First-principles data

Within GGA-PBEsol, barium antimonide (BaSb2) (P21/m, No. 11) (+3% equibiaxial strain in (001)) is found to have an average volume per atom of 34.5 Å^3/atom.
Within r²SCAN, copper gallium oxide (CuGaO2) (Pna21, No. 33) is found to have an average volume per atom of 11.8 Å^3/atom. Experimentally, CuGaO2 (Pna21) has a volume of 11.90 Å³/atom (293 K, diffraction).